CdSc2Zr (space group P4/mmm) was studied in WC, where its computed band gap E_g equals 0.00 eV.
Sc6SeTe8 (space group P3m1) was studied in revPBE0, where its computed smallest valence-to-conduction band gap at the same k-point equals 2.556 eV.
A sheet of HfSn2Se6 (on the lattice of HfSn2S6) was studied in HSE06 hybrid DFT, where its VBM depth below vacuum equals 6.07 eV.
W2MoCrN4 (space group P-6) was studied in PET-OMat-S (machine-learned potential), where its heat of formation equals -0.37 eV/atom.
SrCaFeGeO6 (space group P4/nmm) was studied in TM, where its DOS near E_F (about ±0.4 eV) equals 0.188 states/eV per atom, its spin polarization near E_F equals -38.11 % and its maximum local spin moment equals 2.972 μ_B.
Within WC, Nb3MoN3 (space group Immm) is found to have a DOS near E_F (about ±0.2 eV) of 0.346 states/eV per atom.
Within DFT-LDA, krypton (Kr) (space group Fm-3m) (at 2 GPa) is found to have a median optical excitation energy of 12.06 eV.
Within rev-vdW-DF2, ScSb3Se4TeS (space group Pm) (at 1.5 GPa) is found to have a cell volume per atom of 26.1 Å3/atom.
Within SCAN+rVV10, TiTe3 (space group P4/mmm) (on the lattice of SnTe3) (remark: doubtful) is found to have a magnetization M of 0.49 μ_B/atom.
Within HSE06+D3(BJ), CdI2-type titanium ditelluride (uniaxial [11-20] strain of -1%) is found to have a cell volume per atom of 24.3 Å3/atom. In the lab, unstrained TiTe2 (P-3m1) shows a volume of 26.76 Å³/atom (diffraction).
Within r2SCAN+D3(BJ), SnVS4 (space group R3m) (remark: doubtful: it includes the strain energy of another functional's geometry) is found to have a heat of formation of -0.58 eV/atom.
Within PET-OMat-S (machine-learned potential), Li2MnCl4 (space group I-4) is found to have an arithmetic mean of the Voigt and Reuss shear moduli of 5.98 GPa, a Young's modulus E in the Hill approximation of 15.49 GPa, an elastic constant C11 of 17.38 GPa, an elastic constant C12 of 11.28 GPa, an elastic constant C13 of 9.95 GPa and an elastic constant C33 of 17.12 GPa.
TaSi5Ge6 (space group C222) was studied in r2SCAN meta-GGA, where its DOS near E_F (about ±0.4 eV) equals 0.325 states/eV per atom.
Within AM05, InGa3N3Sb (space group Cm) is found to have a cell volume per atom of 19.0 Å3/atom.
MnNbZn6 (space group P4/mmm) was studied in SevenNet-l3i5 (machine-learned potential) (remark: without LO-TO splitting), where its highest phonon wavenumber at q = 0 (without LO–TO splitting) equals 229 1/cm.
FePdP (space group P4/nmm) was studied in rVV10, where its cell volume per atom equals 13.2 Å3/atom.
Ba3Ga3Si2SbO14 (space group P321) was studied in revTPSS (remark: doubtful), where its orientationally averaged effective hole mass (harmonic average) equals 7.815 m_0.
Within r2SCAN meta-GGA, BaSr3Zr4O12 (space group P-42m) (+1% isotropic strain within the (001) plane) is found to have a ΔE vs. the undeformed cell of 2.555 meV/atom and an average in-plane normal stress (+ tensile, − compressive) of 2.893 GPa.
B2 ruthenium aluminide (+1.6% isotropic strain within the (110) plane) was studied in MACE-MPA-0 (machine-learned potential), where its cell volume per atom equals 13.9 Å3/atom. Experiment gives unstrained RuAl (Pm-3m) a volume of 13.39 Å³/atom (diffraction).
Within DFT-LDA, O'3-NaNiO2 (space group C2/m) is found to have a DOS near E_F (about ±0.2 eV) of 0.354 states/eV per atom, an average Fermi velocity of 1.447 10⁵ m/s, a spin polarization near E_F of 93.13 % and a maximum local spin moment of 0.687 μ_B. In the lab, it shows an ordered moment of 1 μB (monoclinic Jahn-Teller distorted layered structure, powder, for Ni, neutron diffraction).
Within PBEsol+DMFT, HfPd8 (space group I4/mmm) is found to have a largest long-lived d-shell local moment in the paramagnetic state of 0.042 μ_B, a max. instantaneous d moment of 0.703 μ_B and a quasi-particle mass in units of the bare band mass of 1.083.
Within HISS, C4H8N2O2Se (space group P-1) (at 1.5 GPa) is found to have a computed smallest valence-to-conduction band gap at the same k-point of 3.708 eV and an orientationally averaged effective hole mass (harmonic average) of 2.891 m_0.
Within PET-OMAD-S (machine-learned potential), Cd2Pb3SnS6 (space group P3m1) is found to have an elastic constant C44 of 37.11 GPa, a Hill-averaged Poisson ratio of 0.319, a polycrystalline longitudinal sound velocity of 3.712 km/s, a v_t (polycrystal) of 1.914 km/s and an elastic-constant Debye temperature T_D of 223.6 K.
ScIr2Al (space group Fm-3m) (at the lattice parameters of ScIr2Cd) was studied in r2SCAN meta-GGA, where its bulk modulus B equals 127 GPa.
Within r2SCAN+D3(BJ), Sn4Ta4TeSe3 (space group I4mm) (+2% biaxial strain in the (001) plane, other dimensions held) is found to have a DOS near E_F (about ±0.4 eV) of 0.381 states/eV per atom and an average in-plane normal stress (+ tensile, − compressive) of 3.408 GPa.
Within rVV10, C9H5N (space group P-1) (remark: doubtful) is found to have an average electron effective mass of 2.03 m_0.
MgAu5Sn (space group P4/mmm) was studied in r2SCAN meta-GGA, where its bulk modulus B equals 105 GPa.
Within GGA-PBEsol, Sr3Pd3Ga2Sn (space group Imm2) is found to have a cell volume per atom of 22.2 Å3/atom.
Within GLLB-SC, Mg2CdS2Te (space group Cmc21) (+4.5% isotropic strain within the (001) plane) is found to have an average electron effective mass of 0.26 m_0.
Within HSE06 hybrid DFT, MnFe (space group P-6m2) (P-6m2-ordered, unlike-pair fraction 56%) is found to have a computed band gap E_g of 0.00 eV.
Within HSE06 hybrid DFT, InAlPAs (space group P3m1) (uniaxial [1-100] strain of -1.5%) is found to have a unit cell dimension a of 4.031 Å, a c lattice constant of 6.751 Å, a mass density of 4.287 g/cc, a mean NN distance of 2.466 Å, a shortest As–neighbor distance in the first coordination shell of 2.451 Å and a longest As bond length in the first coordination shell of 2.564 Å.
Within r2SCAN meta-GGA, HfCr3Al2C2 (space group P3m1) is found to have a DOS near E_F (about ±0.2 eV) of 0.578 states/eV per atom, an arithmetic mean of the Voigt and Reuss shear moduli of 130.1 GPa, a Young's modulus E in the Hill approximation of 314.5 GPa, an elastic constant C11 of 347.3 GPa, an elastic constant C12 of 83.74 GPa and an elastic constant C13 of 110.1 GPa.